* FeN₃O₃Br [P6₃mc, no. 186], 3 GPa: vdW-DF-C09 theoretical smallest direct gap 1.150 eV
* AgTeO₃ [P2₁/m, no. 11]: DFT-PBEsol volume 14 Å³/atom
* andalusite (Al₂SiO₅), 16 GPa: DFT-PBEsol volume 10 Å³/atom [experiment: Al2SiO5 (Pnnm) at ambient pressure: volume 10.71 Å³/atom (295 K, diffraction)]
* UNi₂Ge₂ [I4/mmm, no. 139], +3% equibiaxial strain in (100): PBEsol+SOC magnetic moment 0.0 μB/atom
* LaYAsSb [R3m, no. 160]: MACE-MPA-0 (machine-learned potential) elastic constant C44 49.94 GPa, Poisson's ratio (Hill average) 0.242, longitudinal speed of sound in a polycrystal 4.309 km/s, transverse speed of sound in a polycrystal 2.512 km/s, elastic Debye temperature 267.6 K
* PdNiAu₆ [I4/mmm, no. 139], +2% equibiaxial strain in (001): DFT-r2SCAN volume 16 Å³/atom
* ordered Ta₂V₃Ge₀.₅Si₀.₅ [P3̄m1, no. 164], +1% equibiaxial strain in (0001): WC density of states within about 0.4 eV of the Fermi level 1.103 states/eV per atom
* D019 Ti₃Al, -2.4% equibiaxial strain in (101̄0): EAM (force field) energy relative to the unstrained cell 14.44 meV/atom, mean in-plane stress, positive in tension -5.768 GPa
* Pb₂Sn₂HgS₅ [Cm, no. 8], +1% equibiaxial strain in (001): DFT-r2SCAN hole mass (harmonic mean over directions) 0.352 m_e, energy relative to the unstrained cell 0.808 meV/atom, mean in-plane stress, positive in tension 0.542 GPa
* Pb₅CdS₃Te₃ [P3m1, no. 156]: r²SCAN+rVV10 volume 29 Å³/atom
* Co₄Sn [R3̄m, no. 166]: PBEsol+SOC magnetic moment 1.2 μB/atom
* Ni₇Ga [I4/mmm, no. 139], keeping the Fe₇Ga lattice: rMS-RPBEl magnetic moment 0.3 μB/atom
* Cu₇Ru [Fm3̄m, no. 225]: optB88-vdW density of states within about 0.4 eV of the Fermi level 0.707 states/eV per atom
* MnN₂Se₂ [P3̄m1, no. 164], (0001)-plane biaxial strain: +3%, cell clamped out of plane: DFT-PBEsol largest spin moment on one atom 3.110 μB
* NiZnC4N4 [P42/mcm]: DFT (LDA) theoretical band gap 3.1 eV
* Zr₂B₃ [Cmcm, no. 63]: DFT-PBEsol theoretical band gap 0.0 eV
* BaYMn4P4 [P4/mmm], at 6 GPa: PBEsol+SOC magnetic moment 0.5 μB/atom
* La₂Au₆Al [P3̄m1, no. 164], uniaxial strain ∥ [0001]: -1.6%: r²SCAN+rVV10+SOC density of states within about 0.2 eV of the Fermi level 0.404 states/eV per atom
* FeAg2 [Pnma]: DFT (LDA) (remark: doubtful: it includes the strain energy of another functional's geometry) formation energy 0.3 eV/atom
* CaIrRhO₆ [P3̄1m, no. 162]: SevenNet-l3i5 (machine-learned potential) volume 13 Å³/atom
* chalcopyrite CdGeP2 [I-42d], +2.4% biaxial strain in the (110) plane: DFT-HSE06 onset of strong absorption (10 per μm) 2.470 eV, reflectance at 589 nm 31.96 %, refractive index at 589 nm 3.591, extinction coefficient at 589 nm 0.190, refractive index at 193 nm 1.922, extinction coefficient at 193 nm 2.446 [experiment: unstrained CdGeP2 (chalcopyrite, I-42d): refractive index 3.15 (at 10600 nm)]
* ZnAuSb [P63mc]: HSE03 density of states within about 0.2 eV of the Fermi level 0.326 states/eV per atom
* VTe₂ [R3m, no. 160], 0.5 GPa: rev-vdW-DF2 magnetic moment 0.3 μB/atom
* C₁₀H₁₂N₂ [P2₁/c, no. 14], 0.5 GPa: CAM-B3LYP theoretical band gap 8.0 eV